{"formula": "β-cristobalite SiO2", "sg": "I-42d", "case": "uniaxially strained by -1% along [001]", "experiment": "unstrained SiO2 (P42/mnm): optical gap 8.75 eV (single crystal, 290 K, optical absorption threshold)", "xc": "PBE0@PBE", "theoretical direct band gap [eV]": 8.417}
{"formula": "zincblende BP", "sg": "F-43m", "xc": "RPBE+D3", "hole conductivity effective mass (directional harmonic mean) [m0]": 0.280}